Calculated properties

PbTiO$_{3}$ (I4/mcm, No. 140), under 16 GPa pressure by PET-OMAD-S (machine-learned potential) => average volume per atom 11 Å3/atom; vs experiment: PbTiO3 (P4mm) at ambient pressure: volume 12.66 Å³/atom (90 K, diffraction)
PdSi (P213) by vdW-DF-C09 => density of electronic states g(E) within roughly 0.2 eV on either side of the Fermi level 0.299 states/eV per atom
Na3Cl2Br (P-6m2), +1.5% biaxial strain in the (0001) plane by GW (G0W0 from PBE) => theoretical bandgap 6.5 eV
Ni$_{5}$Zn$_{4}$Ga (P4/m, No. 83), [001] axis strained by -3.6%, remaining dimensions unchanged by r²SCAN => theoretical bandgap 0.0 eV